DFT results

HfSnSe2Te2, free-standing 2D crystal, both in-plane lattice constants changed by +4.8% | GGA-PBE | WF 5.82 eV
WPH in P-6m2, on the lattice of WPF | rev-vdW-DF2 | average nearest-neighbor distance ⟨dNN⟩ 2.261 Å | average of the 3 shortest interatomic distances from the H site 1.989 Å
Tl2CdGeTe4 in I-42m, #121, uniaxial strain ε = -1% along [001] | GGA-PBE | E_strain 0.452 meV/atom | applied uniaxial stress (σ > 0 for tension) -0.423 GPa
niobium diselenide, free-standing 2D crystal | HSE (remark: doubtful: this k-mesh is coarse for a metal) | WF 4.96 eV
TiGe in Fm-3m, #225 | LDA | density of states N(E) averaged over approximately EF ± 0.2 eV 0.310 states/eV per atom | Fermi-surface average of vF 3.647 10⁵ m/s | GH 35.72 GPa | aggregate Young's modulus Y (VRH) 98.15 GPa | elastic constant C11 301.1 GPa | elastic constant C12 43.75 GPa
Sn4CuAu3 in P-3m1, +2% biaxial strain in the (0001) plane, other dimensions held | AM05 | density of states at the Fermi energy 0.344 states/eV per atom | E_strain 9.828 meV/atom | mean in-plane stress (negative in compression) 3.351 GPa
cadmium(II) chloride, free-standing 2D crystal | HSE | electron affinity χ 3.66 eV
YAl2Si2 in P-3m1, #164 | PET-OMat-S (machine-learned potential) | cell volume per atom 20.1 Å³ per atom [measured: volume = 20.06 Å³/atom (diffraction)]
α-quartz silicon dioxide in P3121, #152, +2% (0001) biaxial strain | PBE+D3(BJ) | E_strain 2.481 meV/atom | mean in-plane stress (negative in compression) 1.657 GPa
Hf2TaNi2Si3 in Cm, -2.4% biaxial strain in the (001) plane, other dimensions held | TPSS | density of states N(E) averaged over approximately EF ± 0.4 eV 0.411 states/eV per atom
NaLi2F3 in P21/m, #11 | SevenNet-l3i5 (machine-learned potential) | GH 27.24 GPa | aggregate Young's modulus Y (VRH) 68.09 GPa | Γ-point frequency of the computational cell's topmost phonon branch 520.6 cm⁻¹ | energy relative to the P2/m ordering -16.04 meV/atom
YFe3 in R-3m, -1% biaxial strain in the (0001) plane | GGA-PBEsol | magnetization M 1.17 μ_B/atom [measured: unstrained YFe3 (R-3m): net moment = 1.22 μB/atom (at a low temperature)]
PdTaNbS6, free-standing 2D crystal, both in-plane lattice constants changed by +2% | GGA-PBE | density of states N(E) averaged over approximately EF ± 0.2 eV 0.150 states/eV per atom
ScCu2InO4 in P312, #149 | SevenNet-0 (machine-learned potential) | cell volume per atom 13.7 Å³ per atom
CaF2 in Pnnm | GGA-PBEsol | lowest zone-centre optic mode frequency (negative when imaginary) 50.15 cm⁻¹ | mean clamped-ion dielectric constant 2.132 | static refractive index n(0) averaged over directions 1.460 [measured: CaF2 (fluorite, Fm-3m): electronic permittivity = 2.06 (at optical frequencies), refractive index = 1.434 (visible light)]
niobium(V) oxide in P21/m, #11 | MACE-MPA-0 (machine-learned potential) (remark: doubtful: it includes the strain energy of another functional's geometry) | formation energy from the elements -2.65 eV per atom [measured: Nb2O5 (phase not stated): formation enthalpy = -1900.8 kJ/mol (298 K)]